formula & symmetry & case & theory & remark & result & lab value \\
\hline
Tl3VS4 & I-43m & - & HSE06 hybrid DFT & - & calculated energy band gap 2.73 eV & band gap = 1.76 eV (cubic, photoconductivity) \\
nickel tin telluride Ni₆SnTe₂ & #107 & - & r2SCAN meta-GGA & - & mean surface energy of the equilibrium morphology 0.71 J/m²; surface area fraction of the dominant form on the equilibrium crystal shape 57 %; flatness of the Wulff construction 2.88; degree of elongation of the equilibrium particle shape 1; Wulff crystal sphericity 0.77; energy of formation for a particle 5 nanometres in size -0.041 eV/atom & - \\
KTh₄Ni₄ intermetallic & #59 & (0 0 1) facet, non-spin-polarized & r2SCAN+rVV10 & - & surface energy per unit area 0.17 J/m² & - \\
K3Zn2F7 & I4/mmm & - & r2SCAN meta-GGA & - & net magnetization 0.00 Bohr magnetons per atom & - \\
neodymium nickel antimonide NdNi₂Sb₂ & #62 & - & r2SCAN meta-GGA & 4f levels left out & calculated energy band gap 0.00 eV & - \\
layer of sphalerite-structure SiC 20 micrometres thick containing 5 × 10¹⁵ dopants per cubic centimetre & - & - & Quantum ESPRESSO (PBE) & - & reverse breakdown voltage 586 V; peak E-field at breakdown 1.01 MV/cm; electric field F at αe = 10⁴ cm⁻¹ 1.01 MV/cm; drift velocity of electrons at the breakdown electric field 1.54 10⁷ cm/s & - \\
TlBiBrCl₅ & #12 & - & a fit to the RPA's screening (on r2SCAN's bands) & - & reciprocal screening length 1.17 Å⁻¹ & - \\
thallium silver telluride TlAg₃Te₂ & #12 & - & r2SCAN+rVV10 & - & crystallographic density Dx 8.24 g cm⁻³; signed distance to the hull of all other phases (positive above) 3 meV per atom; E_coh 2.97 eV/atom & - \\
BaIn₂SiSe₆ & #97 & (1 1 0) facet & r2SCAN+rVV10 & - & surface energy per unit area 0.34 J/m² & - \\
praseodymium cobalt boride PrCo₄B₄ & #86 & - & r2SCAN meta-GGA & - & crystallographic density Dx 7.45 g cm⁻³; signed distance to the hull of all other phases (positive above) 6 meV per atom; electronic density of states at the Fermi level N(EF) 0.39 per eV per atom & - \\
actinium gold silicide Ac₃Au₂Si₂ & #44 & (0 0 1) facet & r2SCAN meta-GGA & - & surface energy per unit area 0.52 J/m² & - \\
SrYSi₄N₇ & #186 & - & a calculation of Ce³⁺'s light (PBEsol ΔSCF and a learned potential's force constants) & - & linewidth of each of the two Ce(III) emission sub-bands at 300 K 393 meV & - \\